Within PBE, the (11-20) face of Cl6 Na3 Y1 [R-3] (14.1 Å film) is found to have an IP of 7.0 eV.
Within optB88-vdW, the (11-20) face of Bi1 Na1 S2 [R-3m] (4.1 Å film) is found to have an IP of 4.8 eV.
A two-dimensional crystal of Sb2 Se2 Te1 [R3m] (2 layers) was studied in PBE (remark: doubtful), where its IP equals 4.4 eV.
The (100) face of O5 Ta2 [Pmmn] (3.8 Å film) was studied in PBE, where its IP equals 6.7 eV.
A two-dimensional crystal of Mo1 S2 was studied in HSE06@PBE, where its IP equals 6.1 eV.
Within r2SCAN0+D4, the (11-20) face of Cl1 F1 Li2 [P3m1] (14.2 Å film) is found to have an IP of 9.0 eV.
Within PBE, the (100) face of C1 O4 Sn1 [I-4] (7.3 Å film) is found to have an IP of 8.0 eV.
A two-dimensional crystal of P (under +0.8% of biaxial strain in its plane) was studied in PBEsol, where its IP equals 5.1 eV.
The (001) surface of Pb3SSe2 [Immm] (12.8 Å film) was studied in HSE06, where its IP equals 5.0 eV.
The (11-20) surface of CuPt-ordered AlGaAs2 [R3m] (8.0 Å film) was studied in RPBE+D3, where its IP equals 5.0 eV.
The (101) surface of bct C [I4/mmm] (10.8 Å film, hydrogen-capped) was studied in LDA, where its IP equals 3.2 eV.
A two-dimensional crystal of Bi1 Ga1 Se8 Ta2 [P2] (1 layer) was studied in optB88-vdW, where its IP equals 5.9 eV.
Within PBEsol, the (110) face of Se4 Sn1 Ti1 [Imma] (7.8 Å film) is found to have an IP of 5.7 eV.
Within PBE, the (010) face of ordered MgS0.5Te0.5 [Cm] (4.3 Å film) is found to have an IP of 6.0 eV.
A sheet of PbSn3O4 [P4mm] (1 layer) was studied in LDA (remark: doubtful), where its IP equals 4.7 eV.
Within r²SCAN, the (11-20) face of B2 N1 P1 [R3m] (8.7 Å film) is found to have an IP of 5.0 eV.
A two-dimensional crystal of ordered ZrPtSe0.5S3.5 was studied in r²SCAN (remark: doubtful), where its IP equals 6.5 eV.
The (11-20) face of Ge1 Mg1 N2 [P3m1] (8.1 Å film) was studied in PBE+D3, where its IP equals 4.9 eV.
Measurements on CdSe (P63mc) find an ionisation energy of 6.62 eV (photoemission). The (10-10) face of wurtzite CdSe (11.2 Å film) was studied in HSE06@PBE, where its IP equals 6.2 eV.
The (11-20) face of N2 Nb1 S1 Y1 [P-6m2] (3.6 Å film) was studied in HSE06@PBE, where its IP equals 6.7 eV.
Within PW91, the (10-11) face of Hf1 Li2 N2 [P-3m1] (10.0 Å film) is found to have an IP of 3.1 eV.
Within HSE06, the (11-20) face of ordered Ga0.2Al0.8P [R3m] (3.9 Å film) is found to have an IP of 6.5 eV.
Within PBEsol+D3(BJ), a two-dimensional crystal of Bi1 Sb3 Se2 Te4 [Cm] (1 layer) is found to have an IP of 5.1 eV.
A two-dimensional crystal of Br1 Cr1 O1 was studied in r²SCAN, where its IP equals 6.0 eV.